[r²SCAN] CuSbTe(301) (Pnma): work function φ = 4.7 eV
[r²SCAN] Ti₂SiSe₂(0001) (P3̄m1): work function φ = 5.4 eV
[r²SCAN] Pt (Fm-3m), (110) surface: work function φ = 5.5 eV; vs expt.: work function 5.4 eV ((110) face)
[r²SCAN] WTa₄Ge₃(112) (I4/mcm): work function φ = 4.0 eV
[r²SCAN] GaCoY(201) (Pnma): work function φ = 3.7 eV
[r²SCAN] Ti₃CO₃(001) (P2₁/m): work function φ = 3.6 eV
[r²SCAN] Ta₅Na₂N₈(201) (P2/c): work function φ = 2.0 eV
[r²SCAN] ScFeOs2Al2 (P-3m1), (20-21) surface: work function φ = 3.5 eV
[r²SCAN] Ni3Al2Si3 (Pmmn), (103) surface, no spin: work function φ = 4.5 eV
[r²SCAN] YRh2B2 (Fddd), (110) surface: work function φ = 4.4 eV
[r²SCAN] In₂Ni₂Ca(001) (C2/m), NSP calculation: work function φ = 4.0 eV
[r²SCAN] Nb₄Pt₂N₃(0001) (P6₃/mmc): work function φ = 4.3 eV